DFT results

rhombohedral Na2SrGeS4 (R3c), on the r2SCAN structure; B3LYP; computed direct band gap: 4.12 eV [observed: band gap 3.8 eV (powder, optical absorption edge)]
diamond-cubic Ge (Fd-3m); revPBE; elastic constant C33: 99.6 GPa; elastic constant C44: 54.0 GPa; elastic constant C66: 54.0 GPa [observed: C44 68.3 GPa (single crystal, 300 K)]
tetragonal scheelite BiVO4, on the r2SCAN structure; DD-RSH-CAM with spin-orbit coupling; computed direct band gap: 3.80 eV
delafossite PdCrO2; DFT (r2SCAN); B0: 190 GPa